Calculated properties

formula & symmetry & system & method & remark & result & experiment \\
\hline
ceria (CeO2) & Fm-3m & +0.75% uniaxial strain along [001] & DFT (r2SCAN) & - & calculated band gap 2.14 eV & unstrained CeO2 (fluorite, Fm-3m): band gap = 3.23 eV (diffuse reflectance) \\
Mg2AsP7 & P1 & +2% biaxial strain in the (001) plane, other dimensions held & hybrid DFT (HSE06) & without LO-TO splitting & highest zone-center phonon 485 cm-1 & - \\
YAgAu2 & P4/mmm & - & DFT-PBEsol & - & bulk modulus 107 GPa & - \\
FeO & Cmcm & - & DFT-PBEsol & doubtful: the cell's symmetry or starting geometry may have kept it from a lower structure & volume 10.8 Å³/atom & FeO (R-3m): volume = 10.07 Å³/atom (8 K, diffraction) \\